r²SCAN run on perovskite CdHfO3 finished: density = 9.05 g/cm³, energy above competing phases = 18 meV/atom, cohesive energy = 5.96 eV/atom
Boltzmann equation in the hybrid HSE06 run on Mn5O8 in C2/m, monoclinic finished: share of the lattice thermal conductivity that is tunnelling between modes at 300 K by the Boltzmann equation in HSE06 = 2.53 %, mean width of the phonons, as a share of their frequency, at 300 K by the Boltzmann equation in HSE06 = 1.10 %
LDA run on rock-salt VC in Fm-3m finished: repulsion by spin fluctuations μₛ = 0.21
r²SCAN run on Sc2HfN3 in P-3m1, trigonal finished: volume = 11 Å³/atom
r2SCANh, of the electrons alone, at long wavelengths run on Ba(ClO3)2 in Fdd2 finished: birefringence = 0.053, refractive index = 1.570
GGA-PBEsol run on Ga4GeSb2Se in I-42m, temperature: 300 (remark: without scattering by electrons) finished: lattice thermal conductivity in its best direction at 300 K by the Boltzmann equation in PBEsol = 9.44 W/(m K), mean lattice thermal conductivity with one isotope of each element at 300 K by the Boltzmann equation in PBEsol = 9.20 W/(m K), lattice thermal conductivity along a at 300 K by the Boltzmann equation in PBEsol = 9.44 W/(m K), lattice thermal conductivity along b at 300 K by the Boltzmann equation in PBEsol = 9.44 W/(m K), lattice thermal conductivity along c at 300 K by the Boltzmann equation in PBEsol = 8.29 W/(m K)
Slack's formula on r2SCAN+U's elastic constants run on pyrophanite (MnTiO3) finished: lattice thermal conductivity at 300 K by Slack's formula = 7.48 W/(m K)
r2SCAN+rVV10 run on PdSbAs in P213, cubic finished: volume = 20 Å³/atom
r2SCAN+rVV10 run on Er2ZnGe4 in Amm2, orthorhombic finished: energy of formation = -0.5 eV/atom
r2SCAN+rVV10 run on Cs2PtTe2 in Immm, orthorhombic finished: net moment = 0.0 μB/atom
HSE06+D3 run on AgCuZnSnTe4 in I-4, tetragonal finished: theoretical band gap = 0.6 eV
r2SCAN, with independent particles run on Zr3TiN4 in R-3m, rhombohedral finished: film's extinction coefficient k at 365 nm = 0.61, film's refractive index n at 365 nm = 1.39
r²SCAN run on GdTiTaO6 in P312, trigonal finished: shear modulus = 74 GPa, Young's modulus = 192 GPa
G₀W₀@r2SCAN run on K2HfO3 in P63/mcm, hexagonal finished: complexity factor of the holes by G0W0 = 1.2, hole mass by G0W0, in the lightest direction = 1.17 mₑ, hole mass by G0W0, in the heaviest direction = 5.55 mₑ, assured complexity factor of the holes by G0W0 = 1.2, assured density-of-states mass of the holes by G0W0 = 2.43 mₑ
r2SCAN+U run on CsTlNiF6 in Imma, orthorhombic finished: bulk modulus = 41 GPa
r²SCAN run on monoclinic Y2WO6 finished: lattice thermal conductivity in r2SCAN at 300 K in the best direction = 5.70 W/(m K)
r²SCAN run on Ga2GeO5 in P-1, triclinic, temperature: 300 finished: lattice thermal conductivity in its best direction at 300 K by the Boltzmann equation in r2SCAN = 11.46 W/(m K), mean lattice thermal conductivity with one isotope of each element at 300 K by the Boltzmann equation in r2SCAN = 9.70 W/(m K), share of the heat-carrying phonons' scattering that is by four-phonon collisions at 300 K by the Boltzmann equation in r2SCAN = 3.6 %, free path beyond which half of the heat is carried at 300 K by the Boltzmann equation in r2SCAN = 94.3 nm, lattice thermal conductivity along a at 300 K by the Boltzmann equation in r2SCAN = 8.34 W/(m K), lattice thermal conductivity along b at 300 K by the Boltzmann equation in r2SCAN = 10.45 W/(m K)
a Pourbaix diagram (r2SCAN, with tabulated energies of ions and oxides) run on CaZn in Cmcm, pH: 7 finished: driving force to decompose in water at pH 7 and 1.23 V = 5.36 eV per atom, share of its atoms other than O and H that dissolve or leave as gas at pH 7 and 1.23 V = 100 %, volume of the solids with oxygen that it turns into at pH 7 and 1.23 V, over its own = 0.0
r²SCAN run on Ba2SrSn2O7 in I4/mmm, tetragonal finished: bulk modulus = 127 GPa
r²SCAN run on TmMn6Si6(20-21) surface in P6/mmm, hexagonal finished: surface energy = 1.9 J/m2
r²SCAN run on Nd2RhCu in P21/m, monoclinic finished: shear modulus = 22 GPa, Young's modulus = 59 GPa
r²SCAN run on CaRuSi in P4/nmm finished: bulk modulus = 73 GPa
Boltzmann equation in the hybrid HSE06 run on PbHo2O2 in Cmcm, orthorhombic, temperature: 300 (remark: without scattering by electrons; metallic, and in good metals electrons carry most of the heat; the lattice part leaves out scattering by electrons, so may be too high) finished: mean lattice thermal conductivity in HSE06 at 300 K = 5.25 W/(m K), lattice thermal conductivity in its worst direction at 300 K by the Boltzmann equation in HSE06 = 1.43 W/(m K), ratio of the best direction's lattice thermal conductivity to the worst's at 300 K by the Boltzmann equation in HSE06 = 5.28
r²SCAN run on NbSiO4(1 1 0) surface in Pmmn, orthorhombic finished: surface energy = 1.2 J/m2